[MS-B86bl] Ag3 Ga2 [P-3m1]: computed bandgap energy = 0.00 eV
[HSE06 hybrid DFT] Cu2 Ti3 [I4/mmm], under an applied pressure of 4 GPa: computed bandgap energy = 0.00 eV
[AM05] Mg1 O3 V1 [Cmcm], uniaxially strained by -3% along [001], zero transverse strain: computed bandgap energy = 0.55 eV
[r2SCAN meta-GGA] Cs1 Rb1 Sc2 Te4 [P-6m2]: computed bandgap energy = 1.20 eV
[DFT-LDA] Ca2 O6 Ti1 Zr1 [C2/m]: computed bandgap energy = 2.73 eV
[r2SCANh] ordered ZnTe0.875S0.125 [P3m1]: computed bandgap energy = 2.00 eV
[HSE06 hybrid DFT] ordered Sc0.25Al0.75N [R3m]: computed bandgap energy = 4.17 eV
[DFT-LDA] Hf1 V4 W1 [F-43m], in the unit cell of TiV4W: computed bandgap energy = 0.00 eV
[DD-RSH-CAM] Ba2 Cl1 O3 Sc1 [P4/nmm]: computed bandgap energy = 6.41 eV
[HSE06 hybrid DFT] Ge2 Ir3 Ni3 Si1 [P-62m]: computed bandgap energy = 0.00 eV
[HISS] Al3 Fe2 [P-3m1]: computed bandgap energy = 0.00 eV
[DD-RSH-CAM] Cd1 Mg1 Se5 Zn3 [R3m]: computed bandgap energy = 2.62 eV
[HSE06 hybrid DFT] B3 BeS, +2% (110) biaxial strain: computed bandgap energy = 3.97 eV [lab value: unstrained BeS (F-43m): band gap 5.5 eV]
[HSE06 hybrid DFT] Ag2 Se2 Si1 Te1 [Cmc2_1]: computed bandgap energy = 1.63 eV
[OFR2] In1 Ni2 [Fd-3m]: computed bandgap energy = 0.00 eV
[HSE06 hybrid DFT] Sc1 Sn1 Te1 [P4/nmm], +0.5% (001) biaxial strain: computed bandgap energy = 0.00 eV
[HSE06 hybrid DFT] Al3 As1 In1 Sb3 [Cm]: computed bandgap energy = 1.47 eV
[HSE06 hybrid DFT] Cd3Te2Se [Cm]: computed bandgap energy = 1.27 eV
[AM05] H4 K1 Pt2 Rb3 [P-4m2]: computed bandgap energy = 1.80 eV
[r2SCAN meta-GGA] Ge4 Mg2 S3 Se3 [Cm]: computed bandgap energy = 0.96 eV
[HSE06 hybrid DFT] CaTiF6 [Fm-3m], -1% uniaxial strain along [110]: computed bandgap energy = 7.07 eV
[r2SCAN meta-GGA] Pt1 V8 [I4/mmm]: computed bandgap energy = 0.00 eV
[HSE06 hybrid DFT] Mg2CdZnSeS3 [Cm]: computed bandgap energy = 2.84 eV
[r2SCAN+D3(BJ)] 4H-SnS2, applied [0001]–[1-100] shear of +1.8%: computed bandgap energy = 1.59 eV [lab value: unstrained SnS2 (4-layer polytype, P63mc): band gap 2.22 eV (optical absorption)]
[DFT (PBEsol)] As2 Ga3 In3 Sb4 [P3m1], in the unit cell of In3Al3As2Sb4: computed bandgap energy = 0.00 eV
[HSE06 hybrid DFT] Ga2 O4 Sr1 [P2_1/m]: computed bandgap energy = 5.04 eV [lab value: Ga2 O4 Sr1 (phase not stated): optical gap 4.7 eV (optical absorption)]
[HSE12] Se3 W1 [Pbcm]: computed bandgap energy = 0.69 eV
[SCAN] C5 Si3 W2 [P3m1]: computed bandgap energy = 0.00 eV
[evGW0@PBEsol] Ba2 Ca1 O6 Se1 [Fm-3m]: computed bandgap energy = 5.11 eV
[GLLB-SC] rock-salt CaO [Fm-3m], +1.5% uniaxial strain along [110]: computed bandgap energy = 7.27 eV [lab value: unstrained CaO (rocksalt, Fm-3m): band gap 6.9 eV]
[MS-B86bl] Ga1 Hf1 Ta1 Zn1 [I-4m2]: computed bandgap energy = 0.00 eV
[HSE06 hybrid DFT] Mn1 Nb2 Ta1 [Immm], in the unit cell of HfNb2Mn: computed bandgap energy = 0.00 eV